## Rb₂NdTbS₄ (space group No. 10)
HSE results
remark: 4f levels left out
computed direct gap Eg^dir: 3.12 eV

## Ni₃SiB (space group No. 12)
r²SCAN results
shear elastic modulus: 72.7 GPa
modulus of elasticity: 196 GPa
Poisson's ratio σ: 0.35
theoretical density: 7.28 g/cc
bulk modulus (K): 208 GPa
universal anisotropy index A^U: 0.89

## Ca6ZrS8 (space group Fm-3m)
r²SCAN results
shear elastic modulus: 37.5 GPa
modulus of elasticity: 91.5 GPa
Poisson's ratio σ: 0.22
theoretical density: 2.70 g/cc
bulk modulus (K): 54.7 GPa
universal anisotropy index A^U: 0.18

## Na₂OsCl₆ (space group No. 148)
r2SCAN+rVV10 results
CBM effective mass: 16.00 mₑ

## Ca₄Rh₂Ag (space group No. 139)
r²SCAN results
remark: metallic, and in good metals electrons carry most of the heat
bulk modulus divided by modulus of rigidity: 2.20
P-wave velocity VP: 4.22 km/s
shear wave velocity: 2.24 km/s
mean sound speed: 2.51 km/s
Debye temperature TD: 258 K
minimum lattice thermal conductivity κ_min: 0.58 W m⁻¹ K⁻¹

## CuZnRuO₄ (space group No. 74)
r2SCAN+U results
saturation magnetisation μ_0M_s: 0.30 T

## CoPO₄ (space group No. 33)
r2SCAN+U results
elastic stiffness constant C11: 14.2 GPa
elastic stiffness constant C12: -0.7 GPa
elastic stiffness constant C13: 3.5 GPa
elastic stiffness constant C22: 9.6 GPa
elastic stiffness constant C23: -0.8 GPa
elastic stiffness constant C33: 24.3 GPa

## LiAlO2 (space group I41/amd)
r²SCAN results
electric field gradient Vzz at Li: 0.23 ×10²¹ V/m²
(Vxx − Vyy)/Vzz at the Li site: 0.00
magnitude of e²qQ/h at the Li site: 0.224 MHz
max. NQR freq. (Li): 0.112 MHz
electric field gradient Vzz at Al: -1.68 ×10²¹ V/m²
(Vxx − Vyy)/Vzz at the Al site: 0.00
experiment: LiAlO2 (P41212): field gradient asymmetry = 0.69 (for Li, by nuclear magnetic resonance, on a single crystal), quadrupole coupling = 0.115 MHz (for Li, for ⁷Li, by nuclear magnetic resonance, on a single crystal), field gradient asymmetry = 0.656 (for Al, by nuclear magnetic resonance, on a single crystal)

## Zr₅InGa₂ (space group No. 140)
r²SCAN results
saturation magnetisation μ_0M_s: 0.24 T
electron spin polarisation at εF: 0.0 %

## Ga12Al6Ge (space group R-3)
r²SCAN results
minimum Ga–Al interatomic distance: 2.62 Å
minimum Ga–Ge interatomic distance: 2.67 Å

## Sr3Fe2PdO9 (space group P-3m1)
r2SCAN+U results
average Sr Bader charge: 1.64 e
average Fe Bader charge: 1.96 e
average Pd Bader charge: 1.53 e
average O Bader charge: -1.15 e

## NaCuBr₄ (space group No. 14)
r2SCAN+rVV10 results
in-plane me*: 1.4 mₑ
density of states effective mass for electrons: 1.1 mₑ
NC (300 K): 2.7e+19 per cm³
energy offset of the second conduction band from the first: 0.50 eV
effective mass of a hole (m*h): 2.4 mₑ
mh* (∥ layers): 4.4 mₑ

## CmFe₂AsN (space group No. 63)
r²SCAN results
ρ × λ (worst axis): 63.9 ×10⁻¹⁶ Ω m²
current spin polarization: -5 %

## Ba₂AlPuS₅ (space group No. 36)
r2SCAN+rVV10 results
computed direct gap Eg^dir: 0.82 eV
computed band gap with SOC: 0.65 eV

## Cs3Pb2PaO6 (space group P-3m1)
r²SCAN results
E_hull: 0.0 meV/atom
E_coh: 4.81 eV per atom
theoretical density: 6.82 g/cc
formation energy with SOC: -2.193 eV per atom

## monoclinic InVO₄ (space group No. 12)
HSE results
computed direct gap Eg^dir: 4.66 eV
computed band gap with SOC: 4.53 eV

## Sr3Au2Ga4 (space group C2/m)
r²SCAN results
elastic stiffness constant C44: 33.6 GPa
elastic stiffness constant C55: 12.8 GPa
elastic stiffness constant C66: 31.1 GPa
elastic stiffness constant C15: -17.4 GPa
elastic stiffness constant C25: 2.8 GPa
elastic stiffness constant C35: -18.7 GPa

## Ni₇AlAs₂ (space group No. 139)
r²SCAN results
shear elastic modulus: 71.6 GPa
modulus of elasticity: 190 GPa
Poisson's ratio σ: 0.33
theoretical density: 7.95 g/cc
bulk modulus (K): 181 GPa
universal anisotropy index A^U: 1.0

## Ti10Si3As3 (space group P-62m)
r²SCAN results
imaginary dielectric function ε2 (interband only) at 3 eV: 11
imaginary dielectric function ε2 (interband only) at 5 eV: 10

## La₃Rh₂Cu₂Ge₄ (space group No. 71)
r²SCAN results
density of electronic states at εF: 0.54 per eV per atom

## BaMgBiI (space group No. 166)
r2SCAN+rVV10 results
volume: 39.8 A^3/atom

## Pd₂GaTe (space group No. 14)
r²SCAN results
density of electronic states at εF: 0.33 per eV per atom

## Co₄SnSb₁₂ (space group No. 204)
r²SCAN results
Co 3d partial density of states at the Fermi level per eV per Co atom: 0.41
Sn 5s partial density of states at the Fermi level per eV per Sn atom: 0.024
Sn 5p partial density of states at the Fermi level per eV per Sn atom: 1.31
Sb 5s partial density of states at the Fermi level per eV per Sb atom: 0.047
Sb 5p partial density of states at the Fermi level per eV per Sb atom: 0.20

## AuSb4Te7 (space group P-3m1)
r2SCAN+rVV10 results
volume: 31.0 A^3/atom

## scheelite-type CaSeO₄
r²SCAN results
shear elastic modulus: 43.2 GPa
modulus of elasticity: 111 GPa
Poisson's ratio σ: 0.29
theoretical density: 4.09 g/cc
bulk modulus (K): 87.1 GPa
universal anisotropy index A^U: 0.36
experiment: density = 3.93 g/cm³ (tetragonal)

## alpha-Dy₂S₃
r²SCAN results
CBM effective mass: 0.38 mₑ

## C₄H₁₆CaCl₂N₈O₄ (space group No. 14)
r2SCAN+rVV10 results
formation energy per atom: -0.78 eV per atom

## La₂UN₄ (space group No. 55)
r²SCAN results
bulk modulus B0: 153 GPa

## BaSrPtZn (space group No. 160)
r2SCAN+rVV10 results
optical absorption per unit volume of a small spherical particle in water between 400 and 700 nm: 38 μm²/μm³
optical absorption per unit volume of a small spherical particle in water between 700 and 1350 nm: 9.6 μm²/μm³

## MoMn₅Co₆ (space group No. 71)
r²SCAN results
formation energy per atom: -0.13 eV per atom

## Ti₄Ta₂Ga₃C₃ (space group No. 15)
r²SCAN results
Ti 3d partial density of states at the Fermi level per eV per Ti atom: 0.64
Ta 5d partial density of states at the Fermi level per eV per Ta atom: 0.51
Ga 4s partial density of states at the Fermi level per eV per Ga atom: 0.013
Ga 4p partial density of states at the Fermi level per eV per Ga atom: 0.12
C 2p partial density of states at the Fermi level per eV per C atom: 0.023

## C₇H₁₂AgBrN₂O₇S (space group No. 2)
r2SCAN+rVV10 results
density of states effective mass for electrons: 7.6 mₑ
NC (300 K): 5.2e+20 per cm³
energy offset of the second conduction band from the first: 0.34 eV
effective mass of a hole (m*h): 19 mₑ
hole DOS mass mdh: 9.2 mₑ
effective DOS Nv (T = 300 K): 7e+20 per cm³